First-principles data

Compound; Space group; Method; Remark; Result; observed
cubic K3GaF6 (potassium hexafluorogallate); Fm-3m, cubic; HSE06 hybrid DFT; -; magnetic moment 0.00 Bohr magnetons per atom; -
cubic KBrF6 (potassium hexafluorobromate); F-43m, cubic; PBE0; -; magnetic moment 0.00 Bohr magnetons per atom; -
orthorhombic Ag2BaSnS4; I222, orthorhombic; GGA-PBE; -; volume per atom 26.1 A^3/atom; volume 24.78 Å³/atom (diffraction)
tetragonal Hf2CoGa8; P4/mmm, tetragonal; r2SCAN meta-GGA; -; E_f -0.36 eV atom⁻¹; -
tetragonal Sc6ZnGa; P4/mmm, tetragonal; r2SCAN meta-GGA; -; E_f -0.24 eV atom⁻¹; -
epsilon-iron oxyhydroxide; Pmn2_1, orthorhombic; r2SCAN+rVV10; -; E_f -1.48 eV atom⁻¹; FeO(OH) (α, Pnma): formation enthalpy -559.8 kJ/mol (298 K)
orthorhombic NaBaPtH5; Pmmm, orthorhombic; HSE06 hybrid DFT; -; E_f -0.48 eV atom⁻¹; -
monoclinic Mo8P5; Pm, monoclinic; GGA-PBE; -; E_f -0.51 eV atom⁻¹; -
orthorhombic MnHg; Pnma, orthorhombic; r2SCAN meta-GGA; -; volume per atom 18.4 A^3/atom; MnHg (Pm-3m): volume 18.21 Å³/atom (diffraction)
cubic MgIrPtGa; F-43m, cubic; GGA-PBE; -; "theoretical density 13.45 g/cm^3; formation energy with respect to competing phases 53 meV/atom; cohesive energy Ec 4.80 eV atom⁻¹; electronic DOS g(EF) 0.45 per eV per atom"; -
hexagonal europium hydroxide; -; r2SCAN meta-GGA; the magnetic order is undecided; magnetic moment 0.86 Bohr magnetons per atom; -
orthorhombic YZr4Pb3Se; Cmcm, orthorhombic; r2SCAN meta-GGA; -; E_f -0.76 eV atom⁻¹; -